Au₂Bi in P6₃/mmc, no. 194, P = 1 GPa by GGA-PBEsol => average DOS within approximately ±0.2 eV of the Fermi level 0.359 states/eV per atom
rutile vanadium dioxide by r²SCAN (remark: doubtful: it includes the strain energy of another functional's geometry) => formation enthalpy -2.6 eV/atom [lab value: formation enthalpy -2.46 eV/atom (tetragonal)]
ZrSeTe in R3m, no. 160 by GGA-PBE (remark: doubtful) => average DOS within approximately ±0.2 eV of the Fermi level 0.291 states/eV per atom
BaTiV₂O₈ in I-4m2, no. 119, P = 6 GPa by SevenNet-l3i5 (machine-learned potential) => average volume per atom 13 Å³/atom
In₄Ga₂P₃As₃ in Cm, no. 8 by DFT-LDA (remark: doubtful: the gap is so narrow that the bands may be inverted) => electron effective mass m* 0.02 m₀
TaW6N7 in R-3 by MACE-MPA-0 (machine-learned potential) => formation enthalpy -0.1 eV/atom
Ti₈Al₂C₃N₃ in P3m1, no. 156 by PET-OMat-S (machine-learned potential) => formation enthalpy -1.2 eV/atom
Hf₂Ti₃N₅ in R-3m, no. 166, (0001) plane strained biaxially by +2%, remaining dimensions unchanged by PET-MAD-S 1.6 (machine-learned potential) => energy relative to the unstrained structure 13.52 meV/atom, ⟨σ∥⟩ (tension positive) 9.909 GPa
SnSi₂Ge₃ in Cm, no. 8, ordered variant in Cm by r²SCAN (remark: doubtful) => electron effective mass m* 0.09 m₀
InF3 in P-3m1, on the lattice of LuF3 by GGA-PBEsol (remark: without LO-TO splitting) => top zone-centre optical mode 487 cm^-1
chalcopyrite-type zinc silicon phosphide by r²SCAN => electron effective mass m* 0.35 m₀ [lab value: electron mass 0.4 m_e (single crystal)]
nickel monosilicide in P6₃/mmc, no. 194, initial structure: NiAs type by MACE-MPA-0 (machine-learned potential) => formation enthalpy -0.4 eV/atom [lab value: NiSi (Pnma): formation enthalpy -89.6 kJ/mol (298 K)]
InAlP₂ in P-4m2, no. 115 by r²SCAN => calculated Eg (direct) 2.205 eV [lab value: In0.5Al0.5P (zincblende random alloy, F-43m): smallest direct gap 2.6 eV (film, low-temperature optical absorption)]
MgCdHgTe3 in P3m1 by r2SCAN+rVV10 => C33 65.27 GPa, C44 11.58 GPa, VRH Poisson's ratio 0.353, longitudinal wave velocity of the polycrystalline aggregate 3.194 km s⁻¹, transverse elastic wave velocity in the polycrystal 1.521 km s⁻¹, Debye characteristic temperature from elastic data 156.7 K
Ta₃Nb₅N₈ in P3m1, no. 156 by MACE-MPA-0 (machine-learned potential) => formation enthalpy -1.1 eV/atom
In₃GaAl₃Sb₇ in R3m, no. 160 by GGA-PBEsol => average volume per atom 31 Å³/atom